Simulation summary

CdZn5S2Se4 in P1 / TASK / mean electron effective mass 0.18 m_e
MgNaCsSe2 in I-4m2 / r2SCAN / onset of strong absorption (10 per μm) 3.959 eV / reflectance at 589 nm 13.38 % / refractive index at 589 nm 2.154 / extinction coefficient at 589 nm 0.000 / refractive index at 193 nm 1.836 / extinction coefficient at 193 nm 1.369
Au4MnTi in Cmmm / HSE06 / calculated band gap 0.00 eV
Sn2Ge5Si in R3m / MS-B86bl / density of states within about 0.2 eV of the Fermi level 0.145 states/eV per atom
MnCd2I6 in P-31m / optPBE-vdW / largest spin moment on one atom 4.358 μB
ZnS in P4_2/mnm / PBEsol / formation energy -0.78 eV/atom; vs observed: ZnS (F-43m): formation enthalpy -206.1 kJ/mol
TiBaP2 in R-3m / PET-OMat-S (machine-learned potential) (remark: without LO-TO splitting) / highest zone-center phonon frequency 294 cm-1
CdSrO2 in P4/mmm, fixed SrCuO2 cell / SCAN / calculated band gap 0.00 eV